Task: estimate the SevenNet-l3i5 (machine-learned potential) result for SrZn2Pd3 [P6/mmm].
Answer: average volume per atom 18.9 Å³ per atom

Task: estimate the r²SCAN+rVV10 result for Pb3Sn3SeS5 [Cm].
Answer: average volume per atom 26.6 Å³ per atom

Q: What does PBEsol give for rhombohedral Ga3Al3B2As8 [R3m]?
A: The average volume per atom is 20.4 Å³ per atom.

Q: What does r2SCAN give for monoclinic YBS3 [C2/m]?
A: The average volume per atom is 18.2 Å³ per atom.

Q: What does r2SCAN give for monoclinic LaAuAl [C2/m]?
A: The average volume per atom is 25.4 Å³ per atom.

Q: What does HSE06 give for monoclinic YSc3Al4Si4 [Cm]?
A: The average volume per atom is 17.8 Å³ per atom.

Task: estimate the SevenNet-0 (machine-learned potential) result for rhombohedral AuAlF6 [R-3].
Answer: average volume per atom 12.9 Å³ per atom

Experiment gives Ba3SiO5 (I4/mcm) a volume of 16.62 Å³/atom (diffraction).
Q: What does PBEsol give for Ba3SiO5 [I4/mcm]?
A: The average volume per atom is 16.2 Å³ per atom.

Q: What does PET-OMat-S (machine-learned potential) give for tetragonal Na2ZnGeTe4 [I-4]?
A: The average volume per atom is 35.0 Å³ per atom.

Q: What does r2SCAN give for tetragonal VRhGa [I4mm]?
A: The average volume per atom is 13.6 Å³ per atom.

When VB (Cmcm) is measured, the volume is 9.16 Å³/atom (295 K, diffraction).
Task: estimate the PET-OMat-S (machine-learned potential) result for CrB-type VB.
Answer: average volume per atom 9.1 Å³ per atom

Q: What does HISS+SOC give for orthorhombic SrSn4S5 [Immm]?
A: The average volume per atom is 25.1 Å³ per atom.